{"formula": "zincblende CdTe", "sg": "F-43m, cubic", "case": "at 1.5 GPa", "xc": "DFT-PBEsol", "calculated E_g^dir [eV]": 0.744, "lab value": "CdTe (zinc blende, F-43m) at ambient pressure: band gap = 1.47 eV (298 K)"}
{"formula": "NaRhO2", "sg": "R-3m", "xc": "DFT-PBE", "lowest ω_opt(Γ) (< 0 if imaginary) [cm-1]": -101.5}
{"formula": "TiW3Al2C2", "sg": "P3m1, trigonal", "xc": "DFT (r2SCAN)", "c33 [GPa]": 349.5, "c44 [GPa]": 153.8, "ν_VRH": 0.249, "longitudinal wave speed c_L in a polycrystal [km/s]": 5.889, "v_t (polycrystal) [km/s]": 3.402, "elastic Debye temperature θ_D [K]": 475.4}
{"formula": "PtRhCu2", "sg": "I-4m2, tetragonal", "case": "on the lattice of PtAgCu2", "xc": "DFT-PBEsol", "mean nearest-neighbour distance [Å]": 2.657, "Rh-site bond length averaged over the 12 nearest neighbours [Å]": 2.685}
{"formula": "LaLuO3", "sg": "P-6m2", "xc": "DFT (LDA)", "volume [Å3/atom]": 19.2}
{"formula": "Ti2Pt2GeSi", "sg": "P-4m2, tetragonal", "case": "+2.25% shear strain between [001] and [110]", "xc": "r2SCAN0", "calculated E_g^dir [eV]": 2.482}
{"formula": "Cu3Al2InO6", "sg": "C2/m, monoclinic", "xc": "revPBE+D3", "remark": "doubtful: it includes the strain energy of another functional's geometry", "E_mix (ref. CuAlO2 and CuInO2, both R-3m) [meV per atom]": 41.74}
{"formula": "hexagonal InN", "case": "+2.4% biaxial strain in the (0001) plane", "xc": "DFT-PBEsol", "volume [Å3/atom]": 15.8, "lab value": "unstrained InN (P63mc): volume = 15.39 Å³/atom (diffraction)"}